{"compound": "Ti3WC2N2", "space_group": "R-3m", "method": "PET-OMAD-S (machine-learned potential)", "softest optical mode frequency at q = 0 (negative if unstable) [cm⁻¹]": 115.5}
{"compound": "Ni2Sc2Zn", "space_group": "Immm, orthorhombic", "system": "2 GPa", "method": "DFT (PBEsol)", "average DOS within approximately ±0.2 eV of the Fermi level [states/eV per atom]": 0.628}
{"compound": "Cu2C2N2TeSe", "space_group": "P3m1", "method": "AM05", "theoretical energy gap [eV]": 1.5}
{"compound": "GaIn5P4Sb2", "space_group": "Pmm2, orthorhombic", "system": "+1.6% biaxial strain in (010), no Poisson relaxation", "method": "DFT (r2SCAN)", "⟨d_NN⟩ [Å]": 2.621, "shortest P–neighbor distance in the first coordination shell [Å]": 2.479, "longest center-to-vertex distance in the P coordination polyhedron [Å]": 2.614}
{"compound": "Ag3In2", "space_group": "P-3m1", "method": "r²SCAN+SOC", "theoretical energy gap [eV]": 0.0}
{"compound": "Ba2Ge2AsP3", "space_group": "C2", "system": "-1.6% uniaxial strain along [001]", "method": "hybrid DFT (HSE06)", "theoretical energy gap [eV]": 1.1}
{"compound": "antimony tritelluride", "space_group": "P-3m1, trigonal", "system": "ε_[1-100] = +2%, uniaxial", "method": "rev-vdW-DF2", "cell volume per atom [Å³ per atom]": 34, "measured": "unstrained Sb2Te3 (R-3m): volume = 31.97 Å³/atom (302 K, diffraction)"}
{"compound": "Ag2SnCl6", "space_group": "R-3", "system": "-3% biaxial strain in the (0001) plane", "method": "mTASK", "remark": "doubtful", "reciprocal of the direction-averaged inverse hole effective mass [m_0]": 2.398}
{"compound": "A15 trivanadium silicide", "system": "ε_[110] = +0.5%, uniaxial", "method": "DFT (PBEsol)", "average DOS within approximately ±0.2 eV of the Fermi level [states/eV per atom]": 1.517, "energy difference ΔE with respect to the unstrained lattice [meV per atom]": 0.094, "longitudinal stress in uniaxial tension (+) or compression (−) [GPa]": 0.767}
{"compound": "full-Heusler Fe2MnSi", "system": "+1.5% biaxial strain parallel to (001)", "method": "hybrid DFT (HSE06)", "magnetic moment [μB/atom]": 1.9, "measured": "unstrained Fe2MnSi (L2_1, Fm-3m): saturation moment per atom = 0.583 μB"}
{"compound": "Al4Co2RhRu", "space_group": "I4/mmm, tetragonal", "system": "+0.75% biaxial strain parallel to (001)", "method": "SevenNet-l3i5 (machine-learned potential)", "energy difference ΔE with respect to the unstrained lattice [meV per atom]": 1.223, "average in-plane stress (σ_xx + σ_yy)/2 (tensile > 0) [GPa]": 2.045}
{"compound": "Mo14NbTi", "space_group": "Cmmm, orthorhombic", "method": "optPBE-vdW", "average DOS within approximately ±0.4 eV of the Fermi level [states/eV per atom]": 0.611}
{"compound": "AuBa4Pt2Zn", "space_group": "P-6m2, hexagonal", "system": "+0.8% biaxial strain parallel to (11-20)", "method": "WC", "cell volume per atom [Å³ per atom]": 36}
{"compound": "MoNbReSe8W", "space_group": "Pmm2, orthorhombic", "system": "-0.75% biaxial strain parallel to (010)", "method": "HSE12", "theoretical energy gap [eV]": 0.0}
{"compound": "spinel magnesium cobaltite", "method": "DFT (r2SCAN)", "Voigt–Reuss–Hill shear modulus [GPa]": 82.92, "aggregate Young's modulus Y (VRH) [GPa]": 220.8, "second-order elastic constant C11 [GPa]": 283.7, "second-order elastic constant C12 [GPa]": 185.7, "second-order elastic constant C44 [GPa]": 118.0}
{"compound": "Cu2InAlO4", "space_group": "P2/m", "method": "DFT (PBEsol)", "remark": "without LO-TO splitting", "highest optical phonon frequency at Γ [cm⁻¹]": 702}